Simulation summary

| Crystal | Symmetry | Case | Theory | Remark | Result | lab value |
|---|---|---|---|---|---|---|
| orthorhombic Mo<sub>2</sub>Se<sub>8</sub>TiV | Pmm2 | - | HSE12s | - | net magnetic moment μ 0.08 μ_B/atom | - |
| tetragonal ErPtSb | P4<sub>2</sub>/mmc | - | MS-PBEl | - | density of states N(E) averaged over approximately E<sub>F</sub> ± 0.4 eV 1.332 states/eV per atom; spin polarization around the Fermi energy -68.93 %; highest spin magnetic moment among all atomic sites 2.540 Bohr magnetons | - |
| Pt2Ni3Sn4 | P3m1 | - | MACE-MPA-0 (machine-learned potential) | - | heat of formation -0.37 eV/atom | - |
| tetragonal CdRu<sub>4</sub>Y<sub>6</sub>Zn | P4/mmm | - | BEEF-vdW | - | density of states N(E) averaged over approximately E<sub>F</sub> ± 0.4 eV 0.644 states/eV per atom | - |
| monoclinic Co<sub>2</sub>GeSi | P2<sub>1</sub> | - | PET-OMat-S (machine-learned potential) | - | mean atomic volume 11.7 Å^3/atom | - |
| stannite-type CuInMn<sub>2</sub>Se<sub>4</sub> | - | uniaxially strained by +1% along [110] | vdW-DF-C09 | - | net magnetic moment μ 0.00 μ_B/atom | - |
| tetragonal CaCu<sub>6</sub>Ga<sub>2</sub> | P4/mmm | lattice fixed to that of CaCu<sub>6</sub>Si<sub>2</sub> | DFT-PBEsol | - | incompressibility 131 GPa | - |
| Cu2CdSiS2Se2 | C2 | - | DFT (r2SCAN) | - | hole effective mass m<sub>h</sub>* harmonically averaged over directions 0.457 m_0; G<sub>Hill</sub> 28.54 GPa; Young's modulus (Voigt–Reuss–Hill average) 75.88 GPa; Voigt-Reuss-Hill Poisson ratio ν<sub>VRH</sub> 0.329; v<sub>L</sub> (polycrystal) 4.774 km/s | - |
| tetragonal Al<sub>3</sub>Fe<sub>2</sub>Pt | P4/mmm | uniaxially strained by +2% along [100], zero transverse strain | DFT (r2SCAN) | - | calculated band gap 0.00 eV | - |
| rhombohedral Al<sub>4</sub>NiSi<sub>2</sub>Y | R-3m | - | r²SCAN+rVV10 | - | mean atomic volume 18.0 Å^3/atom | - |
| triclinic As<sub>3</sub>Cd<sub>2</sub>PPbSn | P1 | under biaxial strain of +2% in the (001) plane | DFT (r2SCAN) | - | calculated band gap 0.00 eV | - |
| cubic BiP<sub>3</sub>Y<sub>4</sub> | Pm-3m | under an applied pressure of 0.5 GPa | PET-MAD-S 1.6+D3(BJ) (machine-learned potential) | - | mean atomic volume 24.6 Å^3/atom | - |
| Au3InBi | P3m1 | +3% biaxial strain in the (0001) plane | DFT (r2SCAN) | - | density of states N(E) averaged over approximately E<sub>F</sub> ± 0.2 eV 0.328 states/eV per atom; average in-plane normal stress (+ tensile, − compressive) 2.379 GPa | - |
| cubic tantalum (Ta) | Fd-3m | - | MACE-MPA-0 (machine-learned potential) | - | E − E(Cccm) 25.18 meV atom⁻¹ | - |
| monoclinic Bi<sub>2</sub>O<sub>8</sub>PdPt | P2/m | under biaxial strain of -1% in the (100) plane | DFT-PBEsol | - | longest O bond length in the first coordination shell 2.411 angstrom | - |
| tetragonal AlCo<sub>2</sub>Hf<sub>2</sub>InIr<sub>2</sub> | P-4m2 | - | PBEsol+DMFT | - | calculated band gap 0.00 eV | - |
| orthorhombic Ga<sub>2</sub>GeS<sub>5</sub> | Cmcm | - | DFT (r2SCAN) | - | median optical transition energy E<sub>med</sub> 5.019 eV | - |
| In2AlAs3 | I4/mmm | - | TM | - | density of states N(E) averaged over approximately E<sub>F</sub> ± 0.2 eV 0.492 states/eV per atom | - |
| tetragonal tin selenide (SnSe) | I4/mmm | lattice fixed to that of PbSe | HSE06+BSE | - | median optical transition energy E<sub>med</sub> 2.341 eV | - |
| tetragonal Ag<sub>6</sub>SbTa | P4/mmm | - | DFT-PBEsol | - | min. optical phonon freq. at Γ (imag. as negative) 70.33 cm-1 | - |
| monoclinic CoCu<sub>8</sub>Pt<sub>4</sub>Rh | P2/m | - | MACE-MPA-0 (machine-learned potential) | - | heat of formation -0.06 eV/atom | - |
| α-molybdenum trioxide | - | under biaxial strain of +0.8% in the (010) plane | r²SCAN+rVV10 | - | mean atomic volume 12.5 Å^3/atom | unstrained MoO3 (Pnma): volume 12.69 Å³/atom (diffraction) |
| ZnMgRu<sub>2</sub>Cr | Pmmn | biaxially strained by +2.25% in the (100) plane, cell otherwise fixed | DFT-PBEsol | - | density of states N(E) averaged over approximately E<sub>F</sub> ± 0.4 eV 0.821 states/eV per atom; strain energy 12.49 meV atom⁻¹; average in-plane normal stress (+ tensile, − compressive) 5.879 GPa | - |
| trigonal Ga<sub>2</sub>Ge<sub>2</sub>Se<sub>5</sub> | P-3m1 | - | HSE12s | - | density of states N(E) averaged over approximately E<sub>F</sub> ± 0.2 eV 0.086 states/eV per atom | - |
| orthorhombic Co<sub>2</sub>FeMnNi<sub>4</sub> | Pmm2 | under biaxial strain of -4.5% in the (001) plane | WC | - | net magnetic moment μ 1.36 μ_B/atom | - |
| hexagonal MgTe<sub>2</sub>Zr | P6<sub>3</sub>/mmc | - | SCAN | doubtful | electron band mass 0.15 m_0 | - |
| triclinic C<sub>8</sub>H<sub>6</sub>F<sub>3</sub>NO | P-1 | under an applied pressure of 4.5 GPa | HSE06+D3(BJ) | - | calculated band gap 4.13 eV | - |
| orthorhombic zirconium nickel tin (ZrNiSn) | Cmcm | - | rev-vdW-DF2 | - | mean atomic volume 18.8 Å^3/atom | ZrNiSn (F-43m): volume 18.91 Å³/atom (diffraction) |
| monoclinic C<sub>5</sub>H<sub>4</sub>N<sub>2</sub>O<sub>2</sub> | P2<sub>1</sub>/m | - | rVV10 | without LO-TO splitting | highest Γ-point phonon frequency 3166 cm-1 | - |
| Al4NP2Sb | P3m1 | on the lattice of Ga4NP2Sb | DFT (LDA) | - | density of states N(E) averaged over approximately E<sub>F</sub> ± 0.2 eV 0.115 states/eV per atom | - |
| tetragonal Mo<sub>7</sub>Ti | P4/mmm | - | MS0 | - | density of states N(E) averaged over approximately E<sub>F</sub> ± 0.2 eV 0.506 states/eV per atom | - |
| Cs3Cu2Cl3IBr | I-4m2 | - | DFT (r2SCAN) | - | hole effective mass m<sub>h</sub>* harmonically averaged over directions 0.933 m_0 | - |